Calculated properties

NaLiSrSiO4 (I-4) by MACE-MPA-0 (machine-learned potential) -> volume per atom 12.5 Å^3/atom
Fe7Ga (I4/mmm), -1.5% equibiaxial strain in (110) by r2SCAN+rVV10 -> density of states N(E) averaged over approximately EF ± 0.2 eV 0.470 states/eV per atom, near-EF spin polarization -34.31 %, max. atomic spin moment ms 2.689 μB, strain-induced change in total energy 1.900 meV/atom, average in-plane stress (tensile positive) -2.155 GPa
tetragonal LaVO4 (I41/amd), +1% uniaxial strain along [001] by DFT (PBEsol) -> unit cell dimension a 7.405 angstrom, c-axis length 6.558 angstrom, ρ_calc 4.689 g cm⁻³, mean nearest-neighbour (NN) spacing 1.838 angstrom, min. V–1NN distance 1.716 angstrom, maximum distance from V to its first-shell neighbors 1.716 angstrom; vs experiment: unstrained LaVO4 (I41/amd): a = 7.458, c = 6.542 Å (X-ray diffraction)
Y2Ga2Al3As7 (R3m) by SCAN+rVV10 (remark: doubtful: it includes the strain energy of another functional's geometry) -> ΔEf -0.60 eV per atom
LiAlI4 (I-4) by DFT (PBEsol) -> computed min. direct gap 3.646 eV
Zr3Pd4Sb4 (I-42m) by DFT (PBEsol) -> θD from elastic constants 284.2 K
aluminum vanadate (AlVO4) (Cmcm) by r2SCAN+rVV10 -> ΔEf -2.88 eV per atom
Ti3PtZn2 (P-3m1) by DFT (PBEsol) -> intraband plasma frequency ωp (isotropic average) 3.054 eV, free-carrier plasma energy in the ab plane 2.937 eV, c-axis Drude plasma frequency 3.277 eV, directionally averaged resistivity–mean free path product 12.55 10⁻¹⁶ Ω m², in-plane ρλ product 13.82 10⁻¹⁶ Ω m², c-axis resistivity–mean free path product 10.61 10⁻¹⁶ Ω m²
IrCu (P4/nmm) by DFT (r2SCAN) -> in-plane ρλ product 9.513 10⁻¹⁶ Ω m², c-axis resistivity–mean free path product 11.12 10⁻¹⁶ Ω m²
MgTi2Cu3 (P4/mmm) by EAM (force field) (remark: doubtful: it relaxed to a cell whose proportions differ from the given one's by over 8%) -> second-order elastic constant C44 59.16 GPa, VRH Poisson's ratio 0.373, longitudinal sound speed in the polycrystalline material 4.846 km s⁻¹, speed of sound (shear waves, polycrystal) 2.182 km s⁻¹, θD from elastic constants 291.4 K
Mg2ScPb (P4/mmm), lattice fixed to that of Mg2ScSn by DFT (LDA) -> density of states N(E) averaged over approximately EF ± 0.2 eV 0.405 states/eV per atom, ⟨vF⟩ 6.010 10⁵ m/s
Pb2HfO4 (P4_2/mbc) by DFT (r2SCAN) -> ΔEf -2.33 eV per atom
ZrPtCuAl (F-43m) by HISS -> computed E_gap 0.00 eV
Sc3Pd2Mg (P4/mmm) by PBEsol+SOC -> density of states N(E) averaged over approximately EF ± 0.2 eV 0.762 states/eV per atom
MgCd2Nd (Fm-3m) by HSE12 (remark: doubtful: the run may have ended in a false, metastable or unconverged electronic or spin state) -> net spin moment 0.99 μ_B/atom
BiSbSe3 (R3m), at 3 GPa by rVV10 (remark: without LO-TO splitting) -> highest optical phonon frequency at Γ 191 1/cm